Computed values

Formula; Symmetry; Functional; Remark; Result; expt.
PbSnBa2O6; No. 123; PBE+D3; doubtful; "G_Hill 77.85 GPa; Hill-averaged Young's modulus 192.7 GPa; second-order elastic constant C11 246.0 GPa; second-order elastic constant C12 61.84 GPa; second-order elastic constant C13 60.89 GPa; second-order elastic constant C33 243.3 GPa"; -
In4Cu3Au; No. 10; PET-OMAD-S (machine-learned potential); -; "G_Hill 13.25 GPa; Hill-averaged Young's modulus 37.69 GPa"; -
ScGaAlN3; P3m1; PET-MAD-S 1.6 (machine-learned potential); -; "G_Hill 148.3 GPa; Hill-averaged Young's modulus 368.2 GPa; second-order elastic constant C11 484.6 GPa; second-order elastic constant C12 141.6 GPa; second-order elastic constant C13 86.64 GPa; second-order elastic constant C33 534.1 GPa"; -
wurtzite BP; No. 186; GFN1-xTB (tight binding); -; "G_Hill 137.0 GPa; Hill-averaged Young's modulus 321.0 GPa; second-order elastic constant C11 360.9 GPa; second-order elastic constant C12 76.59 GPa; second-order elastic constant C13 43.21 GPa; second-order elastic constant C33 417.7 GPa"; BP (F-43m): shear modulus 157 GPa (polycrystal, derived from nanoindentation modulus and X-ray bulk modulus), Young's modulus 362 GPa (polycrystal, nanoindentation)
chalcopyrite InLiSe2; -; DFT (PBE); -; "G_Hill 13.84 GPa; Hill-averaged Young's modulus 36.09 GPa; second-order elastic constant C11 39.98 GPa; second-order elastic constant C12 22.93 GPa; second-order elastic constant C13 26.54 GPa"; -
Co8TaTi3; No. 160; EAM (force field); -; "G_Hill 68.90 GPa; Hill-averaged Young's modulus 182.0 GPa; second-order elastic constant C11 268.7 GPa; second-order elastic constant C12 124.4 GPa; second-order elastic constant C13 115.4 GPa; second-order elastic constant C33 277.7 GPa"; -
CuBiSbCl; P3m1; PET-MAD-S 1.6+D3(BJ) (machine-learned potential); -; "G_Hill 15.37 GPa; Hill-averaged Young's modulus 40.12 GPa; second-order elastic constant C11 59.78 GPa; second-order elastic constant C12 23.86 GPa; second-order elastic constant C13 21.04 GPa; second-order elastic constant C33 57.37 GPa"; -
α-quartz GeO2; No. 154; DFT (PBE); -; "G_Hill 25.17 GPa; Hill-averaged Young's modulus 62.55 GPa; second-order elastic constant C11 60.78 GPa; second-order elastic constant C12 24.79 GPa; second-order elastic constant C13 25.44 GPa"; "C11 64 GPa (single crystal, Brillouin scattering), C12 22 GPa (single crystal, Brillouin scattering), C13 32 GPa (single crystal, Brillouin scattering); GeO2 (amorphous): Young's modulus 43.1 GPa; GeO2 (rutile structure, P42/mnm): shear modulus 150.8 GPa (298 K, isotropic average)"